Simulation summary

We ran PW91 on cerussite (lead carbonate) (space group Pnma) and found that its calculated band gap is 3.30 eV. Experiment gives it a band gap of 4.4 eV.

When InGaAlAs3 (space group Cm) is calculated with PBEsol, the calculated min. direct gap is 0.516 eV.

We ran LDA on K2TaNbS6 (space group P4/mmm) and found that its ΔEf is -1.13 eV/atom.

When Mg2Cd2S3Se (space group Cmmm) is calculated with PET-OMAD-S (machine-learned potential), the Hill-averaged shear modulus GH is 40.17 GPa, the isotropic Young's modulus in the Voigt–Reuss–Hill (VRH) scheme is 102.0 GPa, the Poisson's ratio from the Hill-averaged bulk and shear moduli is 0.269, the polycrystalline longitudinal sound velocity is 5.142 km/s, the transverse sound velocity vt of the polycrystalline aggregate is 2.890 km/s and the Debye temperature derived from elastic moduli is 356.6 K.

We ran PBEsol on trirutile zinc tantalate and found that its electron effective mass m* is 0.92 m_0.

When Rb5AgSe3 (space group P-62m) is calculated with PBE, the electron effective mass m* is 0.26 m_0.

We ran revPBE on Ni2NBr (space group P3m1) and found that its ΔEf is 0.36 eV/atom.

We ran LDA on cesium hydrogen sulfate (space group P21/c) (ε = -2.4% along [100], all other strain components zero) and found that its electron effective mass m* is 0.51 m_0.

When TaNbRu6 (space group P4/mmm) (-1.6% (001) biaxial strain) is calculated with PET-MAD-S 1.6 (machine-learned potential), the volume per atom is 14.4 Å³/atom.

When Li2TaNbO6 (space group R3) (+2.4% (0001) biaxial strain) is calculated with PBE, the a is 5.311 angstrom, the unit cell dimension c is 13.77 angstrom, the mass density is 5.682 g/cm3, the mean nearest-neighbour distance is 1.958 angstrom, the d_min(O–first shell) is 1.904 angstrom and the longest center-to-vertex distance in the O coordination polyhedron is 2.315 angstrom.

When vanadium pentasulfide (space group Cmmm) (at 1.5 GPa) is calculated with PBE, the a is 4.589 angstrom, the b lattice parameter is 14.63 angstrom, the unit cell dimension c is 4.490 angstrom, the mass density is 2.889 g/cm3, the mean nearest-neighbour distance is 2.254 angstrom and the d_min(S–first shell) is 2.196 angstrom. Experimentally, V2S5 (phase not stated) at ambient pressure has a density of 3 g/cm³ (288 to 298 K).

We ran LDA on Mg2Co (space group P6222) (remark: doubtful: it includes the strain energy of another functional's geometry) and found that its ΔEf is 0.07 eV/atom.

When monoclinic nickel tungstate (ISPIN = 1) is calculated with PBEsol+U (remark: doubtful: it includes the strain energy of another functional's geometry), the ΔE relative to the ferromagnetic (FM) start is 2025 meV per Ni atom.

When MnFeNi2 (space group I-4m2) (+2.4% (001) biaxial strain) is calculated with PBE (remark: not the ground state), the DOS near EF (about ±0.2 eV) is 0.936 states/eV per atom, the Fermi velocity averaged over the Fermi surface is 2.247 10⁵ m/s, the spin polarisation near the Fermi level is -13.42 % and the largest on-site spin moment is 3.006 μB.

When neodymium hexaboride (space group Pm-3m) is calculated with r2SCAN, the DOS near EF (about ±0.2 eV) is 0.506 states/eV per atom, the spin polarisation near the Fermi level is 87.44 % and the largest on-site spin moment is 3.117 μB. In experiments on it, the ordered moment is 1.74 μB (for Nd, roughly).

When TaV3O8 (space group Cmmm) (biaxially strained by +1.6% in the (100) plane, cell otherwise fixed) is calculated with PBEsol, the mean nearest-neighbour distance is 1.952 angstrom, the d_min(Ta–first shell) is 2.001 angstrom and the longest center-to-vertex distance in the Ta coordination polyhedron is 2.005 angstrom.